DFT results

Compound; Symmetry; System; Theory; Result; observed
aluminum orthophosphate; I-4; -; DFT (PBEsol); theoretical direct gap Eg,dir 5.740 eV; -
Sr3Ga3SiGe2H3; R3; -; PET-OMAD-S (machine-learned potential); "vt (polycrystal) 2.663 km/s; Debye characteristic temperature from elastic data 332.4 K"; -
MgHgS2; P-4m2; -; GLLB-SC; theoretical band gap 2.44 eV; -
otavite (cadmium(II) carbonate); R-3c; cell parameters taken from CaCO3; DFT (PBEsol); theoretical direct gap Eg,dir 3.424 eV; -
KLiF2; P4/mmm; -; DFT (PBEsol); B0 42 GPa; -
cubic cadmium(II) selenide; F-43m; at a pressure of 1.5 GPa; PBE+D3; volume per atom 28.0 Å3/atom; CdSe (P63mc) at ambient pressure: volume 28.05 Å³/atom (diffraction)
lanthanum hexaboride; Pm-3m; -; DFT (PBEsol); E_f -0.56 eV atom⁻¹; formation enthalpy -400.4 kJ/mol (298 K, solution calorimetry in Pt)
CsCl-type cobalt monoaluminide; -; uniaxially strained by +2.25% along [110]; DFT (PBE); lowest zone-center optical phonon frequency (negative if imaginary) 305.3 cm-1; -
Co2ZrSi2; I4/mmm; at a pressure of 15 GPa; DFT (PBEsol); "average DOS within approximately ±0.2 eV of the Fermi level 0.448 states/eV per atom; Voigt–Reuss–Hill shear modulus 141.2 GPa; VRH-averaged elastic modulus E 359.4 GPa; elastic tensor component C11 409.0 GPa; elastic tensor component C12 192.3 GPa; elastic tensor component C13 181.9 GPa"; -
wurtzite zinc(II) sulfide; P63mc; -3% biaxial strain parallel to (0001); DFT (PBEsol); effective mass of electrons 0.18 m_e; unstrained ZnS (P63mc): electron mass 0.28 m_e (experimental value quoted from Madelung's 1992 compilation)
Mo2TaC2N; P-3m1; -; DFT (PBEsol); lowest zone-center optical phonon frequency (negative if imaginary) 94.72 cm-1; -
Mg4SnGe; P4/mmm; -; PET-OMAD-S (machine-learned potential); B0 45 GPa; -